PBE+U gives trigonal Cs3YV2O8 (P-3m1) a highest spin magnetic moment among all atomic sites of 0.000 Bohr magnetons.
r2SCAN meta-GGA gives HfSiO4 (Cmmm) a direction-averaged hole mass m_h (harmonic mean) of 1.672 m_e.
DFT (PBE) gives rhombohedral Li2OsFeN6 (R-3) a formation energy from the elements of 0.71 eV/atom.
PET-OMat-S+D3(BJ) (machine-learned potential) predicts that rock-salt KBr (Fm-3m) (at 1 GPa) has a cell volume per atom of 33.5 Å^3/atom. In the lab, KBr (Fm-3m) at ambient pressure shows a volume of 35.69 Å³/atom (diffraction).
HSEsol gives monoclinic ZrSiO4 (zirconium(IV) silicate) (P2_1) (with the lattice vectors of GeSiO4) a computed E_gap of 6.62 eV. Experimentally, unstrained ZrSiO4 (amorphous) has a band gap of 6.0 eV.
PET-OMAD-S (machine-learned potential) predicts that rhombohedral ordered In0.2Al0.8Sb (R3m) has a C44 of 23.45 GPa, a Poisson's ratio (Hill) of 0.269, a Vickers hardness H_V from an empirical formula of 4.080 GPa, a v_L (polycrystal) of 4.320 km/s, an aggregate shear-wave velocity V_S of 2.429 km/s and a Debye temperature Θ_D from the average sound velocity of 258.5 K.
rev-vdW-DF2 predicts that SnTiSSe3 (P3m1) has a DOS within ~0.2 eV of E_F of 0.127 states/eV per atom.
DFT (PBE) predicts that monoclinic Pt3PdGeSi3 (Pm) (under biaxial strain of -3% in the (010) plane) has an a of 5.528 Å, a unit cell dimension b of 3.751 Å, a unit-cell edge length c of 5.902 Å, a density ρ of 11.51 g/cm3, an avg. NN distance r_NN of 2.436 Å and a d_min(Ge–first shell) of 2.498 Å.
PET-OMat-S+D3(BJ) (machine-learned potential) predicts that rhombohedral Ge4SnSiN8 (R3m) (under biaxial strain of -0.5% in the (0001) plane) has a cell volume per atom of 10.2 Å^3/atom.
revPBE gives Ga3ScO6 (R32) (remark: doubtful: it includes the strain energy of another functional's geometry) a formation energy from the elements of -2.02 eV/atom.
DFT-LDA predicts that cubic LuCu5 (F-43m) (under biaxial strain of +1% in the (001) plane) has a DOS within ~0.2 eV of E_F of 0.536 states/eV per atom.
DFT (PBEsol) gives MgHgIn4S8 (F-43m) (+4.5% biaxial strain in the (110) plane, other dimensions held) a computed E_gap of 0.32 eV.
r2SCAN meta-GGA gives orthorhombic Hf2SnSiO8 (Imm2) a formation energy from the elements of -3.05 eV/atom.
DFT (PBE) gives tetragonal Cs2CuAlI6 (P4/mmm) a formation energy from the elements of -0.93 eV/atom.
DFT-LDA predicts that monoclinic CdSnO3 (cadmium metastannate) (C2/m) (under biaxial strain of +1% in the (001) plane) has a cell volume per atom of 13.6 Å^3/atom.
r2SCAN meta-GGA predicts that tetragonal Pb2FeTaO6 (lead ferrotantalate) (P4/mmm) (under biaxial strain of +1.6% in the (001) plane) (remark: not the ground state) has a DOS within ~0.2 eV of E_F of 0.053 states/eV per atom, a degree of spin polarisation around E_F of -32.56 % and a highest spin magnetic moment among all atomic sites of 3.931 Bohr magnetons. As measured, unstrained Pb2FeTaO6 (alloy, R3m) has an ordered moment of 3.08 μB (for Fe, 10 K, neutron powder diffraction).